First-principles data

## LiAg2Ga3O6 in C2/m
SevenNet-l3i5 (machine-learned potential) results
bulk modulus B_0: 126 GPa

## In2Al3GaAs4P2 in Cm, at 1 GPa
N12 results
average volume per atom: 22.9 Å³ per atom

## Y3Pd2Al in P4/mmm
SG4 results
average volume per atom: 21.6 Å³ per atom

## CsYCdSe3 in Cmcm
PET-OMAD-S (machine-learned potential) results
average κ_L at room temperature: 0.937 W/m·K
average κ_L at room temperature (isotopically pure): 0.947 W/m·K

## chalcopyrite AgInS2 in I-42d
PET-OMat-S (machine-learned potential) results
average volume per atom: 25.2 Å³ per atom
experiment: volume = 24.16 Å³/atom (diffraction)

## SnSi6C in P-42m, -2.4% biaxial strain in the (001) plane
BLYP results
energy difference ΔE with respect to the unstrained lattice: 11.51 meV/atom
mean in-plane stress (negative in compression): -4.047 GPa

## Ti7Cr in Cmmm
DFT-r2SCAN results
theoretical VBM–CBM gap: 0.00 eV

## TiPd6In in P4/mmm
DFT-r2SCAN results
ρ(300 K): 15.5 uOhm cm